First-principles data

Task: estimate the r²SCAN result for tetragonal Li<sub>8</sub>AuCu in I4<sub>1</sub>/a (-1% equibiaxial strain in (001)).
Answer: V/N 16 Å³/atom

Q: What does GGA-PBEsol give for rhombohedral InB<sub>3</sub>N<sub>4</sub> in R3m?
A: The V/N is 8 Å³/atom.

Q: What does CHGNet 0.3.0 (machine-learned potential) give for NaP3O8 in C2/m (-3% uniaxial strain along [001])?
A: The V/N is 11 Å³/atom.

Q: What does GGA-PBEsol give for rhombohedral AlMo<sub>3</sub>Nb<sub>3</sub>Zr in R3?
A: The V/N is 17 Å³/atom.

Task: estimate the PET-OMat-S (machine-learned potential) result for tetragonal Ni<sub>8</sub>MoV in P4/m (+0.8% uniaxial strain parallel to [100]).
Answer: V/N 11 Å³/atom

Task: estimate the rVV10 result for monoclinic Si<sub>2</sub>H<sub>2</sub>Cl<sub>4</sub> in P2<sub>1</sub>/c (2 GPa).
Answer: V/N 20 Å³/atom

Task: estimate the GAM result for trigonal AlGa<sub>2</sub>As<sub>2</sub>P in P3m1.
Answer: V/N 23 Å³/atom

Task: estimate the GGA-PBEsol result for rhombohedral CoIr<sub>2</sub>Zr<sub>4</sub> in R-3m (4 GPa).
Answer: V/N 18 Å³/atom

Q: What does HSE give for trigonal Al<sub>3</sub>Sr<sub>3</sub>Si<sub>2</sub>SbO<sub>14</sub> in P321?
A: The V/N is 13 Å³/atom.

Q: What does revTPSS give for MoCr4Al in F-43m?
A: The V/N is 12 Å³/atom.

Q: What does rVV10 give for triclinic C<sub>28</sub>H<sub>15</sub>N<sub>5</sub> in P-1 (2 GPa)?
A: The V/N is 9 Å³/atom.
Experimentally, C28H15N5 (P-1) at ambient pressure has a volume of 10.91 Å³/atom (293 K, diffraction).

Task: estimate the r²SCAN result for tetragonal SnK<sub>2</sub>Cl<sub>4</sub>I<sub>2</sub> in I4/mmm.
Answer: V/N 33 Å³/atom

Q: What does r²SCAN give for orthorhombic Ti<sub>2</sub>Zr<sub>4</sub>BSb<sub>2</sub> in Amm2 (-1% equibiaxial strain in (100))?
A: The V/N is 19 Å³/atom.

Q: What does GGA-PBEsol give for CuGeF6 in P-1?
A: The V/N is 12 Å³/atom.

Task: estimate the rMS-RPBEl result for hexagonal BiNiLa in P6<sub>3</sub>/mmc.
Answer: V/N 25 Å³/atom

Q: What does HSE03 give for tetragonal CuPt<sub>4</sub>Ni<sub>3</sub> in P4/mmm?
A: The V/N is 14 Å³/atom.

Task: estimate the GGA-PBEsol result for hexagonal Pd<sub>7</sub>Ti in P-6m2.
Answer: V/N 15 Å³/atom

Q: What does optPBE-vdW give for C3Te2 in Cmce?
A: The V/N is 28 Å³/atom.

Task: estimate the DFT-LDA result for tetragonal PtCoY<sub>2</sub> in P4/mmm.
Answer: V/N 19 Å³/atom

Q: What does GGA-PBEsol give for PtCo3B2 in Fmm2?
A: The V/N is 9 Å³/atom.

Task: estimate the r²SCAN result for rhombohedral Ga<sub>3</sub>Rh<sub>4</sub>Zr in R-3m (-2% equibiaxial strain in (0001)).
Answer: V/N 14 Å³/atom

Task: estimate the MACE-MPA-0 (machine-learned potential) result for triclinic Ni<sub>12</sub>PtFeCo<sub>4</sub> in P-1.
Answer: V/N 11 Å³/atom

Q: What does HSE give for VCu3 in P63/mmc (remark: not the ground state)?
A: The V/N is 13 Å³/atom.

Q: What does PET-MAD-S 1.6 (machine-learned potential) give for orthorhombic Pd<sub>3</sub>Ge in Pmmn?
A: The V/N is 15 Å³/atom.